Task: estimate the MACE-MPA-0 (machine-learned potential) result for Cu3Ag3Sn2 (space group Pmm2).
Answer: lowest optical-branch frequency at the BZ center (negative for an imaginary mode) 57.87 cm^-1

Task: estimate the DFT (PBE) result for 4H-silicon carbide (pressure: 10 GPa).
Answer: lowest optical-branch frequency at the BZ center (negative for an imaginary mode) 190.6 cm^-1 and average high-frequency dielectric constant 7.019
As measured, SiC (4-layer polytype, P63mc) at ambient pressure has an electronic permittivity of 6.56 (in the basal plane, long-wavelength limit of Cauchy fit to measured indices).

Q: What does DFT (PBE) give for Ni2CN (space group P4/mmm) (lattice fixed to that of V2CN)?
A: The lowest optical-branch frequency at the BZ center (negative for an imaginary mode) is -364.9 cm^-1.

Q: What does EAM (force field) give for Ni3Ag2Cu (space group P3m1)?
A: The lowest optical-branch frequency at the BZ center (negative for an imaginary mode) is 21.48 cm^-1.

Q: What does PBE+D3(BJ)-ATM give for layered hexagonal aluminum nitride?
A: The lowest optical-branch frequency at the BZ center (negative for an imaginary mode) is 246.3 cm^-1, the average high-frequency dielectric constant is 4.667, the n_∞ (orientational average) is 2.160 and the birefringence (n_e − n_o) is 0.106.
When AlN (P63mc) is measured, the electronic permittivity is 4.6 and the refractive index is 2.1.

Task: estimate the DFT (PBEsol) result for CsKMgTe2 (space group P-4m2).
Answer: lowest optical-branch frequency at the BZ center (negative for an imaginary mode) 51.95 cm^-1, average high-frequency dielectric constant 4.949 and n_∞ (orientational average) 2.225

Q: What does DFT (PBEsol) give for Ca2BiCl (space group P3m1)?
A: The lowest optical-branch frequency at the BZ center (negative for an imaginary mode) is 68.29 cm^-1.

Task: estimate the MACE-MPA-0 (machine-learned potential) result for CdHgZn2S4 (space group P3m1).
Answer: lowest optical-branch frequency at the BZ center (negative for an imaginary mode) 31.96 cm^-1

Task: estimate the DFT (PBEsol) result for lithium bismuthate (LiBiO3) (space group P21/c).
Answer: lowest optical-branch frequency at the BZ center (negative for an imaginary mode) 51.68 cm^-1

Task: estimate the RPBE result for BaSr2O3 (space group P-3m1) (-1% axial strain in the [0001] direction).
Answer: lowest optical-branch frequency at the BZ center (negative for an imaginary mode) 66.13 cm^-1

Task: estimate the GFN1-xTB (tight binding) result for InGaN2 (space group P3m1).
Answer: lowest optical-branch frequency at the BZ center (negative for an imaginary mode) 78.76 cm^-1

Q: What does MACE-MPA-0+D3(BJ) (machine-learned potential) give for InAlO3 (space group R32)?
A: The lowest optical-branch frequency at the BZ center (negative for an imaginary mode) is 150.7 cm^-1.

Task: estimate the DFT-LDA result for cubic perovskite SrNbO3 (space group Pm-3m) (-1.5% axial strain in the [110] direction).
Answer: lowest optical-branch frequency at the BZ center (negative for an imaginary mode) 101.0 cm^-1

Task: estimate the PET-OMAD-S+D3(BJ) (machine-learned potential) result for In3GaSe3S (space group P3m1).
Answer: lowest optical-branch frequency at the BZ center (negative for an imaginary mode) 23.75 cm^-1

Q: What does PET-MAD-S 1.6 (machine-learned potential) give for GeSi3 (space group R3m)?
A: The lowest optical-branch frequency at the BZ center (negative for an imaginary mode) is 100.1 cm^-1.

Q: What does DFT (PBEsol) give for HfTiO4 (space group P21/c) (+2% uniaxial strain along [100])?
A: The lowest optical-branch frequency at the BZ center (negative for an imaginary mode) is -159.0 cm^-1.

Q: What does SevenNet-l3i5 (machine-learned potential) give for PbTi2SnSe6 (space group P4/mmm)?
A: The lowest optical-branch frequency at the BZ center (negative for an imaginary mode) is -108.4 cm^-1.

Q: What does DFT (PBE) give for antifluorite lithium telluride?
A: The lowest optical-branch frequency at the BZ center (negative for an imaginary mode) is 244.5 cm^-1, the average high-frequency dielectric constant is 5.023, the n_∞ (orientational average) is 2.241 and the birefringence (n_e − n_o) is 0.000.

Task: estimate the PET-OMat-S (machine-learned potential) result for AlIn3P4 (space group P-43m).
Answer: lowest optical-branch frequency at the BZ center (negative for an imaginary mode) 64.53 cm^-1

Task: estimate the SevenNet-0 (machine-learned potential) result for Bi3V3N8 (space group Pm) (remark: doubtful: it relaxed to a cell whose proportions differ from the given one's by over 8%).
Answer: lowest optical-branch frequency at the BZ center (negative for an imaginary mode) -65.68 cm^-1

Task: estimate the SevenNet-0 (machine-learned potential) result for VZn2Ge (space group P4/mmm) (remark: doubtful: it relaxed to a cell whose proportions differ from the given one's by over 8%).
Answer: lowest optical-branch frequency at the BZ center (negative for an imaginary mode) 73.46 cm^-1

Task: estimate the MACE-MPA-0+D3(BJ) (machine-learned potential) result for Zn2SnSiO6 (space group R3).
Answer: lowest optical-branch frequency at the BZ center (negative for an imaginary mode) 117.6 cm^-1

Q: What does MACE-MPA-0 (machine-learned potential) give for Cu3Te2Se (space group P-6m2)?
A: The lowest optical-branch frequency at the BZ center (negative for an imaginary mode) is -58.77 cm^-1.

Task: estimate the SevenNet-0 (machine-learned potential) result for NdAuPb (space group P-3m1).
Answer: lowest optical-branch frequency at the BZ center (negative for an imaginary mode) 42.63 cm^-1